According to HSE06, pyrite-type PtAs2 has an elastic stiffness constant C33 of 350 GPa, an elastic stiffness constant C44 of 84.6 GPa and an elastic stiffness constant C66 of 84.6 GPa.
At the r2SCAN level, orthorhombic YF3 shows a ΔHf of -4.49 eV per atom. Experimentally, it has a formation enthalpy of -1718 kJ/mol (orthorhombic).
At the HSEsol level, Zn2SiO4 (space group R-3) shows a calculated E_gap of 4.81 eV. In experiments on it, the band gap is 5.4 eV (willemite).
At the PBEsol level, pyrophanite (MnTiO3) (remark: without LO-TO splitting) shows a top zone-centre optical mode of 629 cm^-1. When it is measured, the highest zone-centre phonon is 684 cm⁻¹ (ilmenite, ceramic, 300 K, Raman spectroscopy).